Calculated properties

r²SCAN predicts that RbNiO2 [I-42d] has an E_form of -1.25 eV atom⁻¹.
r2SCAN+U gives CsFe2AsO3(AsO4) [P1] an E_form of -1.66 eV atom⁻¹.
r2SCAN+rVV10 predicts that K₂Na₂O(O₂) [Immm] has an E_form of -1.20 eV atom⁻¹.
r²SCAN gives NaAlSe2 [I4/mcm] an E_form of -1.21 eV atom⁻¹.
Experiment gives Bi2O3 (P21/c) a formation enthalpy of -137.4 kcal/mol (bismite). GGA-PBE gives α-Bi₂O₃ [P2₁/c] an E_form of -1.12 eV atom⁻¹.
r2SCAN+rVV10 gives the cesium gold chloride CsAuCl₃ [P4₂/n] an E_form of -1.25 eV atom⁻¹.
Experimentally, SO3 (P21/c) has a formation enthalpy of -454.5 kJ/mol (β, 298 K). r²SCAN gives beta-SO₃ an E_form of -1.12 eV atom⁻¹.
r²SCAN gives Cs₃IO₅ [Cmcm] an E_form of -1.25 eV atom⁻¹.
GGA-PBE predicts that intermetallic Ba₄SrPtTl₂ [Fmmm] has an E_form of -0.44 eV atom⁻¹.
r2SCAN+U gives the manganese scandium chromium oxide MnSc₂CrO₇ [C2/m] an E_form of -2.84 eV atom⁻¹.
Experiment gives PON (alloy, I-42d) a formation enthalpy of -371.7 kJ/mol, or -1.284 eV/atom (298 K, high-temperature solution calorimetry in sodium molybdate melt). r²SCAN predicts that PON [Cc] has an E_form of -1.25 eV atom⁻¹.
r²SCAN predicts that TiV2Si6 [C222] has an E_form of -0.48 eV atom⁻¹.
r2SCANh gives Mg2MnO3 [P-3m1] an E_form of -2.65 eV atom⁻¹.
r²SCAN predicts that LiYAs2 [P21/m] (no spin) has an E_form of -1.16 eV atom⁻¹.
Measurements on Cd(OH)2 (P-3m1) find a formation enthalpy of -560.7 kJ/mol (298 K, precipitate). r2SCAN+D4 predicts that Cd(OH)₂ [P31m] has an E_form of -1.15 eV atom⁻¹.
r²SCAN predicts that intermetallic TaVW₂ [Fm-3m] has an E_form of -0.04 eV atom⁻¹.
r2SCAN+rVV10 predicts that the rubidium lithium lead oxide Rb₃LiPb₂O₆ [C2/m] has an E_form of -1.45 eV atom⁻¹.
r2SCAN+rVV10 predicts that Tl₃SbSe₄ [I-43m] has an E_form of -0.35 eV atom⁻¹.
r²SCAN gives the lead aluminum bromide Pb₂AlBr₇ [P1] an E_form of -1.14 eV atom⁻¹.
r2SCAN+U+rVV10 predicts that CoNbI6 [R3] has an E_form of -0.44 eV atom⁻¹.
HSE predicts that LuCoTeO₆ [P312] has an E_form of -1.91 eV atom⁻¹.
r2SCAN+rVV10 gives YInSe₂Br₂ [Pmm2] an E_form of -1.45 eV atom⁻¹.
r2SCANh predicts that the lithium magnesium phosphide LiMgP [P-43m] has an E_form of -0.90 eV atom⁻¹.
HSE predicts that Na5TlSe4 [I222] has an E_form of -0.96 eV atom⁻¹.